First-principles data

At the PBE+D3 level, Ba₂Ag₂PBi (No. 187) shows a bulk modulus of 39 GPa.
At the r2SCAN level, SrBiO2I (Cmcm) (-1.5% uniaxial strain along [100], other dimensions held) shows a directional harmonic mean hole mass ⟨1/mh*⟩⁻¹ of 1.524 m₀.
According to PBE, Co₄NiSi₁₀ (No. 12) has a density of states within about 0.4 eV of the Fermi energy of 0.290 states/eV per atom.
According to PBE+D3(BJ), Si₂CGe (No. 8) (+1.2% uniaxial deformation along [100]) has a density of states within about 0.4 eV of the Fermi energy of 0.169 states/eV per atom.
According to r2SCAN, ordered In₀.₈Al₀.₂P (No. 160) has a calculated energy gap of 1.39 eV. In the lab, In0.8Al0.2P (P63mc) shows a band gap of 1.8 eV (nanostructure, 300 K, broad cathodoluminescence peak assigned to the shell).
At the PBEsol level, K2InAs (P63/mmc) shows a ΔEf of -0.20 eV atom⁻¹.
According to WC, Ru₂CoPdSi₈ (No. 160) (at p = 3 GPa) has a density of states within about 0.4 eV of the Fermi energy of 0.355 states/eV per atom.
According to GW (G₀W₀@PBE), tetragonal WO₃ (No. 129) (+0.75% uniaxial deformation along [001]) has a calculated energy gap of 1.14 eV. Experimentally, unstrained WO3 (P21/c) has a band gap of 2.7 eV (indirect).
According to vdW-DF, MgGeAs2 (I-42d) has a G_Hill of 24.74 GPa, a modulus of elasticity (Hill average) of 62.53 GPa, an elastic constant C11 of 69.33 GPa, an elastic constant C12 of 30.70 GPa and an elastic constant C13 of 34.18 GPa.
According to r2SCAN, Ga₂AlP₃ (No. 21) (remark: doubtful: it includes the strain energy of another functional's geometry) has a ΔEf of -0.59 eV atom⁻¹.
At the Vashishta (force field) level, SiO₂ (No. 92) (at p = 5 GPa) shows an enthalpy relative to the P6222 phase of -25.75 meV/atom.
At the PBEsol level, HfSnO4 (P21/m) (+1% biaxial strain in the (010) plane) shows a distance from hafnium to the furthest atom in its first coordination sphere of 2.351 Å and an out-of-plane strain ε⊥ for the (010) orientation of -0.767 %.
According to PBEsol+D3(BJ), Mg3ZnSn2O8 (R-3m) (remark: doubtful) has a directional harmonic mean hole mass ⟨1/mh*⟩⁻¹ of 1.849 m₀.
At the PBEsol level, a sheet of Cu2WS4 (+4% uniaxial strain in its plane, at right angles to a shortest lattice vector) (remark: without LO-TO splitting) shows a highest-frequency Γ mode without LO–TO splitting of 452 cm-1.
At the r2SCAN level, In₂GaAsSb₂ (No. 44) (biaxially strained by +3.6% in the (010) plane) shows a strain energy of 23.58 meV/atom and a mean in-plane stress σ∥ (positive = tensile) of 3.300 GPa.
At the r2SCAN level, Ti₂Ag (No. 139) (keeping the Zr₂Ag lattice) shows a mean carrier speed at the Fermi energy of 3.289 10⁵ m/s.
At the revPBE level, TaSTe (F-43m) shows a calculated energy gap of 0.00 eV.
At the LDA level, VPt₃ (No. 221) shows a density of states within about 0.2 eV of the Fermi energy of 1.081 states/eV per atom, a mean carrier speed at the Fermi energy of 2.687 10⁵ m/s, a spin polarisation near the Fermi level of 72.77 % and a largest atomic spin magnetic moment of 1.336 μ_B. Experimentally, VPt3 (phase not stated) has an ordered moment of 1 μB (for V, 1.7 K, atomically ordered).
According to r2SCAN, PdNiGe₂ (No. 31) has a mean atomic volume of 14.8 Å3/atom.
According to PW91, L11 PtCu (No. 166) has a ΔEf of -0.16 eV atom⁻¹.
At the LDA level, Pt2Al3 (P-3m1) (at 16 GPa) shows a mean atomic volume of 14.5 Å3/atom.
According to PBEsol, Al₂GaN₃ (No. 139) has a me* of 0.46 m₀.
At the PBE level, ordered Cd₀.₅Zn₀.₅Te (No. 156) shows a mean atomic volume of 32.5 Å3/atom.
According to HSE06@PBE, Ga₅AlN₂P₄ (No. 8) (-3% strain along [010], no Poisson relaxation) has a calculated energy gap of 0.97 eV.
According to PBEsol, TlInSSe (No. 123) has a density of states within about 0.2 eV of the Fermi energy of 0.502 states/eV per atom and a mean carrier speed at the Fermi energy of 7.228 10⁵ m/s.
According to PBE, Mn₂AlB₂ MAB phase has a ΔEf of -0.46 eV atom⁻¹.
According to PBEsol, Pr₂Ta₂O₉ (No. 12) has a calculated energy gap of 0.00 eV.
According to MACE-MPA-0 (machine-learned potential), TiO (No. 131) (at p = 10 GPa) (remark: doubtful: it relaxed to a cell whose proportions differ from the given one's by over 8%) has a mean atomic volume of 11.2 Å3/atom. As measured, TiO (Fm-3m) at ambient pressure has a volume of 9.89 Å³/atom (diffraction).
According to SevenNet-0+D3(BJ) (machine-learned potential), Sb2Te3 (R-3m) has a mean atomic volume of 31.3 Å3/atom. In the lab, it shows a volume of 31.24 Å³/atom (diffraction).
At the rev-vdW-DF2 level, CoTe2 (P-3m1) shows a ρ of 7.768 g/cm3, a mean nearest-neighbour (NN) spacing of 2.546 Å, a cell parameter a of 3.761 Å, a lattice constant c of 5.483 Å and a shortest Co–X distance (X any atom) of 2.546 Å. As measured, CoTe2 (P-3m1) has a = 3.78, c = 5.4 Å (CdI2 type (C6)). As measured, CoTe2 (marcasite, Pnnm) has a density of 8 g/cm³ (from X-ray cell).
At the PBEsol level, Ti₂CuAl (No. 123) (biaxially strained by -0.5% in the (001) plane) shows a density of states within about 0.2 eV of the Fermi energy of 0.981 states/eV per atom.
According to r2SCAN+D4, L12 Au₃Cu has a mean atomic volume of 16.0 Å3/atom. In experiments on it, the volume is 17.07 Å³/atom (diffraction).